formula & space group & system & theory & average volume per atom [Å^3/atom] & measured \\
\hline
BiInAg & Imm2 & uniaxially strained by +1% along [010] & PBE+D3(BJ) & 24.4 & - \\
ordered Sn$_{0.25}$Si$_{0.75}$O$_2$ & C2 & (001) biaxial strain, ε = +2% & PET-OMat-S (machine-learned potential) & 16.9 & - \\
W$_2$MoO$_9$ & Cmmm & - & PET-MAD-S 1.6 (machine-learned potential) & 14.9 & - \\
Pt$_3$CoGeSi$_3$ & Pm & (010) biaxial strain, ε = +1% & vdW-DF-cx & 14.7 & - \\
HfTaTi$_2$Si$_4$ & Pmmm & - & PBEsol & 15.2 & - \\
CoZnF$_4$ & Cmmm & - & PBEsol+U & 11.2 & - \\
Pb5Ge11 & P3m1 & - & PBEsol & 28.0 & - \\
Pb2SeTe & P4/mmm & +1.5% uniaxial strain along [110] & GFN1-xTB (tight binding) & 28.7 & - \\
MgCdNi4O8 & I-4m2 & - & PET-OMat-S (machine-learned potential) & 10.9 & - \\
In$_2$Cd$_3$SiO$_8$ & Cm & (100) biaxial strain, ε = +2% & PBE & 14.0 & - \\
CuAlNBr & I212121 & +0.8% biaxial strain in the (001) plane & PBEsol & 16.3 & - \\
PdK$_2$Br$_4$ & I4/mmm & - & PBE & 33.2 & PdK2Br4 (P4/mmm): volume = 33.79 Å³/atom (diffraction) \\
21R-SiC & R3m & uniaxially strained by -3% along [1$\bar{1}$00] & PBEsol & 10.1 & unstrained SiC (P3m1): volume = 10.35 Å³/atom (diffraction) \\
Ti$_4$CuLiS$_8$ & F$\bar{4}$3m & uniaxially strained by +2% along [111] & PET-OMAD-S (machine-learned potential) & 17.6 & - \\
Ga$_2$NAs & P$\bar{4}$m2 & - & PBEsol & 16.4 & - \\
CdZnSSe & P3m1 & - & PET-OMAD-S (machine-learned potential) & 23.5 & - \\
Ga$_2$La & P6/mmm & - & PBE & 24.1 & volume = 23.72 Å³/atom (293 K, diffraction) \\
SnSi$_2$CGe$_2$ & Cm & - & r2SCAN & 18.9 & - \\
V3Mn3Sn2 & Pm & -2% uniaxial strain along [010] & MACE-MPA-0 (machine-learned potential) & 14.7 & - \\
WMoCdBaO$_8$ & I$\bar{4}$ & - & PBEsol & 14.3 & - \\
ordered Sc$_{0.5}$Al$_{0.5}$N & Pna2$_1$ & - & r2SCAN+rVV10 & 12.0 & - \\
PbAuNi$_2$ & Fm$\bar{3}$m & - & revPBE & 15.8 & - \\
ordered AlAs$_{0.5}$Sb$_{0.5}$ & P4/mmm & at 2 GPa & r2SCAN & 20.5 & - \\
CoAgAs4 & P21/c & - & PBE & 18.1 & - \\
PbPdAg$_2$O$_4$ & I$\bar{4}$m2 & - & AM05 & 13.4 & - \\
GeBi$_2$Te$_4$ & I$\bar{4}$m2 & - & PBE & 34.0 & GeBi2Te4 (R-3m): volume = 29.61 Å³/atom (diffraction) \\
beta-Y$_2$Si$_2$O$_7$ & C2/m & - & PET-OMat-S (machine-learned potential) & 13.3 & volume = 12.91 Å³/atom (100 K, diffraction) \\
Si$_2$CO$_6$ & C2 & - & optB88-vdW & 10.2 & - \\
In$_3$Sb$_2$As & I$\bar{4}$m2 & - & LDA & 31.9 & - \\
ordered CdS$_{0.75}$Se$_{0.25}$ & R$\bar{3}$m & - & PBEsol & 20.3 & - \\
ordered Ta$_{0.5}$Nb$_{0.5}$Co$_3$ & P4/mmm & at 16 GPa & PBE & 11.4 & - \\
Ga4TeSe2S & P3m1 & -3.6% biaxial strain in the (0001) plane & r2SCAN+D4 & 24.0 & - \\